DFT results

According to LDA, NiO (I4/mmm) (spins parallel) (remark: doubtful) has an atomic volume of 8 Å³/atom. In experiments on NiO (Fm-3m), the volume is 9.12 Å³/atom (diffraction).
At the BLYP level, Ti2RuNiP2 (I-42d) (remark: doubtful: it includes the strain energy of another functional's geometry) shows an E_form of -0.8 eV/atom.
According to PBEsol, GaAl2P3 (Cc) has an atomic volume of 20 Å³/atom.
According to r2SCAN, FeIn3 (P4_2/mnm) (lattice parameters set to RuIn3 values) has a K0 of 47 GPa.
At the PBEsol level, Sr3MnN3 (P63/m) (+1% biaxial strain in the (0001) plane) shows an atomic volume of 19 Å³/atom.
At the r2SCAN level, ZrCr2MnO8 (Cm) shows an atomic volume of 12 Å³/atom.
At the PET-OMat-S+D3(BJ) (machine-learned potential) level, In3GaTeSe3 (R3m) (-2.4% [11-20] uniaxial strain, lateral dimensions fixed) shows a strain energy per atom of 3.430 meV/atom and a uniaxial stress (+ tensile, − compressive) of -1.603 GPa.
At the r2SCAN+D3(BJ)-ATM level, Y4SeO2 (R-3m) shows a density of states within about 0.2 eV of the Fermi energy of 0.432 states/eV per atom.
At the mBEEF level, LiIr2AuO6 (R3) shows a density of states within about 0.2 eV of the Fermi energy of 0.581 states/eV per atom.
According to r2SCAN, Sc2Ge2O7 (scandium digermanate) (P4_32_12) has a static dielectric constant of 13.
At the PBEsol level, MnPtNi2N (P4/mmm) (spin-parallel state) shows an atomic volume of 11 Å³/atom.
At the HSE06 level, Ti5Mg3 (Cmmm) shows an E_form of 0.3 eV/atom.